Compound  System  Functional  Cell volume per atom [A^3/atom]  experiment
CsCl-type ruthenium monoaluminide  uniaxial strain ε = -4.5% along [111]  CHGNet 0.3.0 (machine-learned potential)  13  unstrained RuAl (Pm-3m): volume 13.39 Å³/atom (diffraction)